At the r2SCAN+U level, triclinic CoWO3(BO3) in P1, triclinic (remark: the magnetic order is undecided) shows a net magnetic moment of 0.0 μB per atom. At the r2SCAN meta-GGA level, Ti<sub>4</sub>MnGaAl<sub>2</sub> in Pmmm shows a largest atomic moment of 3.65 μB, a magnetisation of 0.02 T, a size of the spin polarisation at Fermi level of 25 % and a lead of parallel spins over the best other order of 68 meV per magnetic atom. According to HSE06+D3, Bi2CuInO6 in Pbca has a net magnetic moment of 0.0 μB per atom. At the HSE06 hybrid DFT level, BiGaO3 in Pc shows a strength of the strongest infrared line in HSE06 of 777 km/mol per formula unit, a strength per volume of all the infrared lines in HSE06 of 65.07 km/mol per Å³, a share of the strongest infrared line in the strength of all, in HSE06 of 18 % and a highest vibration at Γ, without the longitudinal shift, in HSE06 of 721 cm⁻¹. At the GW (G0W0 from r2SCAN) level, C<sub>2</sub>NF<sub>3</sub> in P2<sub>1</sub>/c shows a calculated band gap of 12.7 eV. At the DFT (PBEsol) level, CrMn3Al2B4 in Pmm2 shows a largest atomic moment of 0.55 μB, a magnetisation of 0.00 T, a size of the spin polarisation at Fermi level of 0.00 % and a lead of parallel spins over the best other order of -12 meV per magnetic atom. At the r2SCAN+U level, La<sub>2</sub>CuFeO<sub>6</sub> in P2<sub>1</sub>/c shows a density of 6.91 g/cm³ and an energy above competing phases of -5 meV/atom. At the r2SCAN+rVV10 level, InTaF<sub>8</sub> in P-1 shows a net magnetic moment of 0.0 μB per atom. At the r2SCAN+rVV10 level, CuAl<sub>2</sub>SiTe<sub>6</sub> in P2/m shows a formation energy of -0.3 eV per atom. At the r2SCAN meta-GGA level, BaLa<sub>3</sub>Y<sub>2</sub>ScHfO<sub>12</sub> in P1 shows a net magnetic moment of 0.0 μB per atom. According to r2SCAN meta-GGA, HfZr<sub>2</sub>N<sub>4</sub> in Pnma has a net magnetic moment of 0.0 μB per atom. At the r2SCAN+rVV10 level, GeBPO<sub>5</sub> in P1 shows a volume of 11 Å³ per atom. At the HSE06 hybrid DFT level, β-tellurium(VI) oxide shows a calculated least direct gap of 3.05 eV. According to r2SCAN+rVV10, SnMo<sub>2</sub>Se<sub>5</sub> in P-1 has a net magnetic moment of 0.0 μB per atom. According to r2SCAN, under hydrostatic pressure, Fe<sub>9</sub>Co<sub>4</sub> in I4/m has a bulk modulus under hydrostatic pressure of 193 GPa. At the HSE06 hybrid DFT level, Ba<sub>5</sub>Ti<sub>2</sub>Re<sub>2</sub>O<sub>13</sub> in Cmcm shows a calculated band gap of 0.8 eV. According to r2SCAN meta-GGA, NaLaAu<sub>2</sub>As<sub>2</sub> in Pnnm has a formation energy of -0.9 eV per atom. At the r2SCAN+U+rVV10 level, PbMnO(BO<sub>3</sub>) in Pnma shows a formation energy of -2.1 eV per atom. According to r2SCAN meta-GGA, TiNi (titanium nickelide) in P2/m (nonmagnetic calculation) has a volume of 13 Å³ per atom. When TiNi (P21/m) is measured, the volume is 13.64 Å³/atom (diffraction). According to DFT (PBEsol), the TiMnRu<sub>2</sub>Si<sub>2</sub>(0001) surface in P-3m1 (nonmagnetic calculation) has a surface energy of 2.5 J/m². According to r2SCAN meta-GGA, the CsBiBr<sub>2</sub>(310) surface in P4/mmm has a work function of 3.4 eV. At the r2SCAN+DMFT at 600 K level, BaCrNb<sub>4</sub>O<sub>8</sub> in P4/m (double counting: following, bands: r2scan, kelvin: 600) shows a magnetic ions' share of the states at the poorer edge of the gap by DMFT, taken as 0 if there is no gap or a wide band sets it of 0.00 %. According to r2SCAN+rVV10, Y<sub>2</sub>MoO<sub>6</sub> in Ccce has a volume of 13 Å³ per atom. In experiments on Y2MoO6 (C2/c), the volume is 12.70 Å³/atom (diffraction). According to r2SCAN meta-GGA, RbHg<sub>2</sub>O<sub>2</sub> in P-1 has a shear modulus of 10 GPa and a Young's modulus of 27 GPa. At the HSE06 hybrid DFT level, HfWN<sub>3</sub> in Pnma shows a calculated band gap of 0.0 eV. According to r2SCAN meta-GGA, Hf<sub>2</sub>CuSi<sub>3</sub> in P6<sub>3</sub>/mmc has a density of 9.55 g/cm³, an energy above competing phases of 221 meV/atom, a cohesive energy of 5.49 eV/atom and a states at Fermi level of 0.42 per eV per atom. According to r2SCAN+DMFT at 600 K, Ni<sub>12</sub>AlO<sub>26</sub> in R-3 (double counting: following, bands: r2scan, kelvin: 600) has a magnetic ions' share of the states at the poorer edge of the gap by DMFT, taken as 0 if there is no gap or a wide band sets it of 0.00 %. According to diffusion Monte Carlo on cohesion (with LDA's fixed nodes), orthorhombic BaSi2 in Pnma has a cohesive energy by diffusion Monte Carlo of 4.11 eV per atom. At the r2SCAN meta-GGA level, Nd5Co7BH9 in P4/nmm shows a density of 6.73 g/cm³, an energy above competing phases of 36 meV/atom and a states at Fermi level of 0.47 per eV per atom. According to r2SCAN meta-GGA, MgNiAl<sub>5</sub> in P4mm has a volume of 16 Å³ per atom. According to r2SCAN meta-GGA, the (112) face of Hf<sub>2</sub>Si (dihafnium silicide) in Fddd has a work function of 3.7 eV. According to r2SCAN+U, tetragonal LiMnO2 in I41/amd has a density of 4.22 g/cm³ and an energy above competing phases of 17 meV/atom. Experimentally, LiMnO2 (orthorhombic, Pmmn) has a density of 4.2 g/cm³.